Calculations on a (111)-oriented film of Rb2S (around 9 angstroms thick, outermost rubidium swapped out for sodium) with WC yield an ionization potential of 3.74 eV.

With PBE+D3(BJ), we obtain for Ge_Al in Al2SbAs (P-4m2) (1-in-16 replacement) a ΔE_sub of 1.28 eV.

Calculations on v_Zr⁰ in Zr3O (R-3c) (supercell size: 32 atoms, chemical potential limit: O-rich) with MACE-MPA-0 (machine-learned potential) yield a formation energy of 0.57 eV.

Calculations on yavapaiite-type BaMoP2O8 with PW91 yield a volume per atom of 14.5 Å^3/atom. In the lab, BaMoP2O8 (C2/m) shows a volume of 14.06 Å³/atom (diffraction).